DFT results

| Compound | Space group | Case | observed | Method | Remark | Result |
|---|---|---|---|---|---|---|
| GeSSe | Cc | - | - | DFT-PBEsol | doubtful | m$_{h}$* (harmonic average over directions) 0.491 m₀ |
| AlZn$_{4}$ | C2/m | - | - | hybrid DFT (HSE06) | - | lowest Γ-point phonon frequency excluding acoustic modes (imaginary reported as negative) 92.18 1/cm |
| CNTaW | P-6m2 | - | - | DFT-PBEsol | - | bulk modulus K 369 GPa |
| CaCdHP | P6$_{3}$mc | - | - | PBEsol+D3(BJ)-ATM | - | lowest Γ-point phonon frequency excluding acoustic modes (imaginary reported as negative) 72.78 1/cm; average ε$_{∞}$ 8.925; mean long-wavelength refractive index 2.987 |
| MgZn3O4 | Cmmm | -1.2% uniaxial strain along [100] | Mg0.25Zn0.75O (alloy, wurtzite, P63mc): band gap = 3.8 eV (film, 300 K, optical absorption) | hybrid DFT (HSE06) | - | calculated lowest direct bandgap 3.198 eV |
| Hf3As4 | I-43d | - | - | DFT (r2SCAN) | - | cell volume per atom 19.0 Å³/atom |
| As$_{2}$In$_{3}$N | P3m1 | -1% biaxial strain parallel to (10-10) | - | DFT (r2SCAN) | - | density of states within about 0.2 eV of the Fermi energy 0.099 states/eV per atom; energy difference ΔE with respect to the unstrained lattice 1.598 meV per atom; mean in-plane stress σ$_{∥}$ (positive = tensile) -1.117 GPa |
| BCuS$_{2}$ | I-42d | +2% biaxial strain parallel to (110) | - | DFT (r2SCAN) | - | energy difference ΔE with respect to the unstrained lattice 8.863 meV per atom; mean in-plane stress σ$_{∥}$ (positive = tensile) 4.915 GPa |